Calculated properties

vdW-DF-C09 predicts that C2 N2 S2 Zn1 (C2/m) (remark: doubtful: it includes the strain energy of another functional's geometry) has a formation energy of 0.1 eV per atom. Experiment gives BeS (zincblende, F-43m) a formation enthalpy of -56 kcal/mol, or -1.21 eV/atom (298.15 K, solution calorimetry). RPA@r2SCAN gives BeS (Fm-3m) a formation energy of -0.8 eV per atom. r2SCAN-L predicts that Nb2 Ni1 Si2 (P4/mbm) has a formation energy of -0.5 eV per atom. LDA gives Ta3Pd2 (I4/mmm) a formation energy of -0.3 eV per atom. OFR2 gives Pb1 Sn2 Te4 Zn1 (C2/m) (remark: doubtful: it includes the strain energy of another functional's geometry) a formation energy of -0.3 eV per atom. PBEsol predicts that Cd4 Hg1 S5 (I-4m2) has a formation energy of -0.6 eV per atom. r2SCAN gives Ge1 Os2 Ti1 (Fm-3m) a formation energy of -0.4 eV per atom. r2SCAN+SOC predicts that Sb1 Te1 Zn2 (P-6m2) has a formation energy of 0.0 eV per atom. Experiment gives SrHfO3 (monoclinic) a formation enthalpy of -1827 kJ/mol, or -3.787 eV/atom. PBEsol predicts that SrHfO3 (Cmcm) has a formation energy of -3.3 eV per atom. HSE06 gives Cd2 Mg1 S2 Se1 (P1) a formation energy of -0.9 eV per atom. Experimentally, Pd2In (Pnma) has a formation enthalpy of -181.2 kJ/mol (powder, 320 K, liquid-tin solution calorimetry). optB88-vdW predicts that Pd2In (Fd-3m) has a formation energy of -0.2 eV per atom. LDA gives Ge1 In1 S1 (R-3m) a formation energy of -0.4 eV per atom. optB88-vdW gives B4 Nb1 Ta1 (Pmma) (2 + 2 superlattice) (remark: doubtful: it includes the strain energy of another functional's geometry) a formation energy of -0.7 eV per atom. r2SCAN predicts that As2 La1 Ru2 (I4/mmm) has a formation energy of -0.9 eV per atom. MACE-MPA-0 (machine-learned potential) gives In1 O6 Sr2 Ta1 (C2/m) a formation energy of -2.8 eV per atom. LDA predicts that B2 C1 Te1 (I-42d) has a formation energy of 0.4 eV per atom.